First-principles data

According to PET-OMat-S (machine-learned potential), C49 zirconium disilicide has a volume of 17 Å³/atom. Experimentally, it has a volume of 16.79 Å³/atom (diffraction). At the AFQMC level, K2NaLiSSe in Pmm2 shows a cohesive energy Ec of 3.015 eV/atom. At the DFT-r2SCAN level, AgI4InRb2 in P2/m (remark: doubtful) shows a hole effective mass (harmonic mean over directions) of 1.063 mₑ. According to DFT-r2SCAN, NbCu in P2/m has a calculated electronic band gap of 0.0 eV. At the DFT-PBEsol level, Ga2InTi in P4/mmm shows an E_form of -0.2 eV/atom. According to rev-vdW-DF2, Ge2LuRu4Si2Y in Amm2 has a volume of 17 Å³/atom. According to TM, titanium sesquisulfide (Ti2S3) in R-3m has a DOS near EF (about ±0.2 eV) of 0.449 states/eV per atom. According to r²SCAN+D3(BJ), Bi2I2STe in P3m1 has a volume of 36 Å³/atom. At the TM level, InTi2W in P4/mmm shows an E_form of -0.2 eV/atom. At the r²SCAN50 level, chalcopyrite-type CuN2P (+2.25% uniaxial deformation along [110]) shows a calculated minimum direct energy gap of 7.052 eV. According to SevenNet-0+D3(BJ) (machine-learned potential), In3Ga3S3Te2Se in P31m has an E_form of -0.4 eV/atom. At the DFT-HSE06 level, delafossite silver indium oxide in R-3m shows a calculated minimum direct energy gap of 2.537 eV. In experiments on AgInO2 (R-3m), the smallest direct gap is 3.0 eV (3-layer polytype, powder, diffuse reflectance). According to DFT-PBEsol, AsKLi2 in R-3m has a density of 2.285 g cm⁻³, a nearest-neighbor distance averaged over all atoms of 2.712 Å, a unit-cell edge length a of 4.409 Å, a unit-cell edge length c of 16.56 Å and a mean distance between the arsenic site and the 6 closest atoms of 2.572 Å. According to DFT-HSE06, As3Au2Ba3Pt in R32 has a bulk modulus K of 60 GPa. According to MACE-MPA-0 (machine-learned potential), NiY2Zn in P4/mmm has a bulk modulus K of 67 GPa. According to DFT-HSE06, RbNaIn2Si2 in P4mm (on the lattice of KNaIn2Si2) has a calculated electronic band gap of 0.0 eV. At the r²SCAN+D3(BJ)-ATM level, Ag3Cs2NaRb2S4 in Fmm2 (remark: doubtful: it includes the strain energy of another functional's geometry) shows an E_form of -0.9 eV/atom. According to DFT (LDA), CuInMgS4Zn in I-4 has a polycrystalline longitudinal sound velocity of 5.275 km/s, a S-wave velocity of the polycrystalline material of 2.561 km/s and a Debye temperature from elastic wave velocities of 315.0 K. At the DFT-r2SCAN level, CsKCu2Cd2S4 in Cmm2 shows a largest normal-mode wavenumber at the simulation cell's Brillouin-zone center of 399.1 cm-1. At the DFT-PBEsol level, IrRbS2 in R3m shows a frequency of the lowest Γ-point optical mode (negative values denote imaginary frequencies) of 78.63 cm-1, a mean electronic dielectric constant ε∞ of 9.037, a direction-averaged lattice contribution to the thermal conductivity at 300 K of 15.44 W m-1 K-1, a phonon thermal conductivity perpendicular to the c-axis at 300 K of 21.32 W m-1 K-1, a κph ∥ c at 300 K of 3.680 W m-1 K-1 and an average κL at 300 K (isotopically pure) of 16.07 W m-1 K-1. At the DFT-PBEsol level, FeSiY in P4/nmm shows a volume of 17 Å³/atom. At the DFT-PBEsol level, C3NbTaW in Fmm2 shows a DOS near EF (about ±0.4 eV) of 0.388 states/eV per atom. At the optB88-vdW level, Li2STe3Tl2 in C2 (remark: doubtful: it includes the strain energy of another functional's geometry) shows an E_form of -0.5 eV/atom. According to optB88-vdW, AgAl2AsSe2 in I-4m2 has a volume of 25 Å³/atom.